Computed values

| formula | space group | case | functional | remark | result | measured |
|---|---|---|---|---|---|---|
| Sr3Cr2O5F2 | I4/mmm | - | r2SCAN | - | largest spin moment on one atom 2.740 μB | - |
| B2 rhodium aluminide | Pm-3m | 12 GPa | PBEsol | without LO-TO splitting | top optical phonon 318 cm⁻¹ | - |
| In3Ag5O4 | C2/m | - | SCAN | - | density of states within about 0.4 eV of the Fermi level 0.199 states/eV per atom | - |
| ordered Hf0.25Zr0.25Ti0.5O2 | P2 | - | r2SCAN | - | volume 11.3 Å³ per atom | - |
| CoAg2Al | P3m1 | ε_[11-20] = +0.75%, uniaxial | PET-OMat-S (machine-learned potential) | - | energy relative to the unstrained cell 0.262 meV/atom; uniaxial stress, positive in tension 0.692 GPa | - |
| CrAu7 | Fm-3m | - | PBEsol | - | net moment 0.55 μB per atom | - |
| Ag6GeMoS8 | Pm | - | PET-OMat-S (machine-learned potential) | - | volume 23.3 Å³ per atom | - |
| BaCdSbF | P4/nmm | - | LDA | - | energy of formation -1.93 eV per atom | - |
| CrFe3O6 | R3 | - | LDA | - | net moment 0.20 μB per atom | - |
| GaS (gallium(II) sulfide) | - | freestanding sheet | PBE+D3 | - | electron affinity 3.84 eV | - |
| Sc5AlN6 | C2/m | - | PET-MAD-S 1.6+D3(BJ) (machine-learned potential) | - | lowest optical phonon at the zone centre (negative if imaginary) 185.1 cm⁻¹ | - |
| ZrCoN2 | R-3m | - | PBEsol | not the ground state | energy of formation -0.84 eV per atom | - |
| Co2InSb | Fm-3m | 4 GPa | PET-OMat-S (machine-learned potential) | - | volume 15.2 Å³ per atom | - |
| HfMoN2 | P-3m1 | ε_[1-100] = +2.25%, uniaxial | PBEsol | doubtful | mean Fermi velocity 3.492 10⁵ m/s | - |
| fcc lithium metal | - | - | PET-MAD-S 1.6 (machine-learned potential) | - | shear modulus (Hill average) 8.48 GPa; Young's modulus (Hill average) 21.15 GPa; energy relative to the R-3m structure -4.41 meV/atom; Poisson's ratio (Hill average) 0.246 | Li (Im-3m): shear modulus = 4 GPa (298 K, Hill average of elastic constants measured by nanoindentation), Poisson's ratio = 0.362; Li (bcc, Im-3m): Young's modulus = 11.7 GPa |
| ordered Mo0.25W0.75Se2 | - | freestanding sheet, biaxially strained in plane by +3% | LDA | - | ionization potential 5.56 eV | - |